| Compound | Space group | measured | Theory | Result |
|---|---|---|---|---|
| monoclinic double perovskite Sr₂CaMoO₆ | - | band gap 2.7 eV (powder, diffuse reflectance), optical gap 2.7 eV (at room temperature, from the onset of optical absorption) | HSE06 | calculated minimum vertical gap between the valence and conduction bands 3.83 eV; calculated band gap in the presence of spin-orbit coupling 3.78 eV |
| rhombohedral Pb₂TeS | #166 | - | r2SCAN+rVV10 | incompressibility 52 GPa |